Calculated properties

crystal; space group; case; method; remark; result; expt.
HfZrN; P3m1; -; PET-OMat-S (machine-learned potential); -; lowest zone-centre optic mode frequency (negative when imaginary) 126.2 cm^-1; -
W2GaC; P63/mmc; -; HSE12; -; lowest zone-centre optic mode frequency (negative when imaginary) 61.62 cm^-1; -
GaAl2B2Sb5; R3m; uniaxial strain ε = -1.5% along [0001]; AM05; -; V/N 24 Å3/atom; -
VCu2Zn; P4/mmm; -; HSE03; -; theoretical band gap 0.0 eV; -
Zr2InAlC; P4/mmm; -; PET-OMAD-S (machine-learned potential); -; bulk modulus B0 131 GPa; -
Ca6SnPbNF; F-43m; -; r2SCAN; -; V/N 24 Å3/atom; -
ScIrGa2; Cmcm; uniaxial strain ε = +3% along [010]; r2SCAN; -; "largest Ga–ligand distance in the first coordination shell 3.256 angstrom; average strain perpendicular to the loading direction -1.059 %"; -
TiMoS4; R3m; -; r2SCAN+SOC; doubtful: it includes the strain energy of another functional's geometry; formation energy per atom -1.2 eV atom⁻¹; -
orthorhombic BaSi2; -; -; HSE06; -; theoretical band gap 1.4 eV; band gap = 1.3 eV (orthorhombic BaSi2 type, 300 K, indirect)
Y2CuAl3; Cm; -; vdW-DF3-opt2; -; density of states N(E) averaged over approximately EF ± 0.2 eV 0.670 states/eV per atom; -
SnBiSe3; R-3; -; BEEF-vdW; -; bulk modulus B0 14 GPa; -
cubic BaF2; -; (110) in-plane biaxial strain of +0.8%; r2SCAN; -; "calculated density 4.876 g/cc; average nearest-neighbor distance ⟨dNN⟩ 2.679 angstrom; shortest center-to-vertex distance in the Ba coordination polyhedron 2.679 angstrom; largest Ba–ligand distance in the first coordination shell 2.695 angstrom; (110) out-of-plane strain -0.734 %"; unstrained BaF2 (Fm-3m): density = 4.88 g/cm³ (single crystal)
In3GaN4; Pm; -; PET-MAD-S 1.6+D3(BJ) (machine-learned potential); -; lowest zone-centre optic mode frequency (negative when imaginary) 86.48 cm^-1; -
Ba3SrNb2O9; P-3m1; -; r2SCAN; -; V/N 16 Å3/atom; Ba3SrNb2O9 (P63/mmc): volume = 16.33 Å³/atom (diffraction)
TiGeO4; I-4m2; (001) in-plane biaxial strain of -1%; M06; -; theoretical band gap 4.6 eV; -
cubic perovskite SrFeO3; Pm-3m; -; r2SCAN+SOC; -; magnetization M 0.8 μB/atom; saturation moment per atom = 0.7 μB (in a saturating field, 4 K, pulsed-field magnetization along [111])
SrMgAl3; I-4m2; -; HSE12; -; lowest zone-centre optic mode frequency (negative when imaginary) 121.0 cm^-1; -
Hf6SeS5; P-62m; -; LDA; doubtful: it includes the strain energy of another functional's geometry; formation energy per atom -1.6 eV atom⁻¹; -
WMoPt2; I4/mmm; cell parameters taken from WMoRh2; r2SCAN; -; "average nearest-neighbor distance ⟨dNN⟩ 2.732 angstrom; average Pt-site bond length (12 nearest neighbors) 2.741 angstrom"; -
AuS2Cl; C2221; -; PBEsol; -; effective mass of electrons 0.44 m₀; -
Mg2GeO4; P-3m1; -; LDA; -; effective mass of electrons 0.37 m₀; -
Cd4SnS5; I4/mmm; -; SCAN; -; density of states N(E) averaged over approximately EF ± 0.2 eV 0.085 states/eV per atom; -
monoclinic InSe; -; -; r2SCAN50; -; theoretical direct gap Eg,dir 4.098 eV; InSe (rhombohedral, R3m): smallest direct gap = 1.35 eV
MgTiF6; Fm-3m; -; PBEsol; without LO-TO splitting; highest optical phonon frequency at Γ 666 cm^-1; -